ZrVSn (#139); PET-MAD-S 1.6 (machine-learned potential); V/N 19.8 Å^3/atom
In2AlGaS4 (#1); PET-OMAD-S (machine-learned potential); V/N 23.2 Å^3/atom
2H-WSe2 (P63/mmc), -1.5% uniaxial strain along [11-20]; r²SCAN+D3(BJ); V/N 20.3 Å^3/atom [experiment: unstrained WSe2 (P63/mmc): volume 20.26 Å³/atom (diffraction)]
MgRh2NiC (#123); DFT-r2SCAN; V/N 12.3 Å^3/atom
Tl2CdZnF6 (#123), under 8 GPa; DFT-r2SCAN; V/N 14.3 Å^3/atom
PbSiO4 (#17); MACE-MPA-0 (machine-learned potential); V/N 19.0 Å^3/atom
Sc2GaN3 (P-3m1); DFT (LDA); V/N 10.3 Å^3/atom
Ir2CuNi (#119); DFT-r2SCAN; V/N 12.7 Å^3/atom
CaSnS2 (P4/nmm), started as P21/m; DFT-HSE06; V/N 24.1 Å^3/atom
Cd5S3Te2 (#119), ε_[001] = -1.5%, uniaxial; rev-vdW-DF2; V/N 29.8 Å^3/atom
IrSeF (R3m); PET-MAD-S 1.6+D3(BJ) (machine-learned potential); V/N 17.3 Å^3/atom
PdZn (C2/m); r²SCAN+D3(BJ); V/N 13.8 Å^3/atom [experiment: PdZn (P4/mmm): volume 14.06 Å³/atom (diffraction)]
SrMgO4 (#5); r²SCAN+D3(BJ)-ATM; V/N 12.1 Å^3/atom
Y2PtAu (Fm-3m); DFT-r2SCAN; V/N 22.0 Å^3/atom
HfTaGe (#46); DFT-HSE06; V/N 17.9 Å^3/atom
Sr2PbSnO6 (#14), under 8 GPa; MACE-MPA-0 (machine-learned potential); V/N 13.7 Å^3/atom